Computed values

We ran DFT (LDA) on In2Sc2YN5 [Imm2, orthorhombic] and found that its E_form is -1.26 eV per atom.

When orthorhombic MgSiN2 is calculated with AM05, the E_form is -1.34 eV per atom.

When PbSnS2 [Fd-3m, cubic] is calculated with DFT-PBE, the E_form is -0.55 eV per atom.

We ran DFT-r2SCAN on In4CdMgS8 [F-43m, cubic] and found that its E_form is -0.93 eV per atom.

We ran r2SCAN+SOC on Al6RhIr [P-6m2, hexagonal] (remark: doubtful: it includes the strain energy of another functional's geometry) and found that its E_form is -0.56 eV per atom.

When PbMgS2 [Pmmn, orthorhombic] is calculated with DFT-PBEsol, the E_form is -0.95 eV per atom.

We ran r2SCAN+D3(BJ) on GaB5N5P [Cm, monoclinic] (remark: doubtful: it includes the strain energy of another functional's geometry) and found that its E_form is -0.99 eV per atom.

When MnAgGe [I4/mmm] is calculated with DFT-PBEsol, the E_form is 0.18 eV per atom.

Measurements on TiCaO3 (Pnma) find a formation enthalpy of -1660.6 kJ/mol, or -3.4422 eV/atom (298 K). When TiCaO3 [Cmcm, orthorhombic] is calculated with TPSS (remark: doubtful: it includes the strain energy of another functional's geometry), the E_form is -3.21 eV per atom.

When Al4AsPSb2 [P1, triclinic] is calculated with PET-OMat-S (machine-learned potential), the E_form is -0.31 eV per atom.

We ran PET-OMAD-S+D3(BJ) (machine-learned potential) on ordered Sc0.5Ga0.5N [P3m1, trigonal] and found that its E_form is -1.21 eV per atom.

We ran MACE-MPA-0 (machine-learned potential) on GaBAsSb [P3m1] and found that its E_form is 0.20 eV per atom.

When Li2GaBC2 [P-6m2] is calculated with SevenNet-0 (machine-learned potential), the E_form is 0.30 eV per atom.

We ran LAK on cubic PbZrO3 [Pm-3m] and found that its E_form is -2.81 eV per atom.

We ran DFT-r2SCAN on Na3SbS4 [I-43m, cubic] and found that its E_form is -0.95 eV per atom.

When a sheet of GaN is calculated with PW91, the E_form is 0.02 eV per atom.

When Zn2SeTe [R3m] is calculated with PET-OMat-S (machine-learned potential), the E_form is -0.57 eV per atom.

When SnPdAgAu [P3m1, trigonal] is calculated with PET-OMat-S (machine-learned potential), the E_form is 0.03 eV per atom.

We ran DFT-PBE on RuSrBaO4 [I4mm, tetragonal] (remark: doubtful: it includes the strain energy of another functional's geometry) and found that its E_form is -2.04 eV per atom.

When Sn2Co2CuAg3 [P-4m2, tetragonal] is calculated with vdW-DF-cx (remark: doubtful: it includes the strain energy of another functional's geometry), the E_form is 0.19 eV per atom.

When TaAlCl8 [P2, monoclinic] is calculated with DFT (LDA), the E_form is -1.57 eV per atom.

We ran revPBE+D3(BJ) on AuRb5Se3 [P-62m, hexagonal] (remark: doubtful: it includes the strain energy of another functional's geometry) and found that its E_form is -0.77 eV per atom.

When CrTiNa2O6 [P4/mmm, tetragonal] is calculated with LAK (remark: doubtful: it includes the strain energy of another functional's geometry), the E_form is -2.17 eV per atom.

When Cr3LaBa2O9 [C2, monoclinic] is calculated with PBE+U, the E_form is -2.74 eV per atom.

Experimentally, SiC (β, cubic, F-43m) has a formation enthalpy of -65.3 kJ/mol (298 K). When 21R-SiC [R3m, rhombohedral] is calculated with TPSS (remark: doubtful: it includes the strain energy of another functional's geometry), the E_form is -0.37 eV per atom.

We ran SCAN on V2NbHfSe8 [P2/m, monoclinic] (remark: doubtful: it includes the strain energy of another functional's geometry) and found that its E_form is -0.82 eV per atom.

When SrSi2 (I41/amd) is measured, the formation enthalpy is -120.9 kJ/mol (298 K, Knudsen effusion mass spectrometry and weight loss). We ran PBE+D3(BJ) on SrSi2 [P6/mmm, hexagonal] and found that its E_form is -0.37 eV per atom.

When ZrGeO4 [P4/nbm] is calculated with DFT-PBE, the E_form is -2.45 eV per atom.

We ran DFT (LDA) on Pt2RuNiSi4 [Pm] (remark: doubtful: it includes the strain energy of another functional's geometry) and found that its E_form is -0.64 eV per atom.

We ran DFT-PBEsol on ZrGe2 [Fddd, orthorhombic] and found that its E_form is -0.65 eV per atom.

We ran DFT (LDA) on InB4Sb5 [Cm, monoclinic] and found that its E_form is 0.42 eV per atom.

When CoMgF4 [Cmmm, orthorhombic] is calculated with revTPSS (remark: doubtful: it includes the strain energy of another functional's geometry), the E_form is -2.65 eV per atom.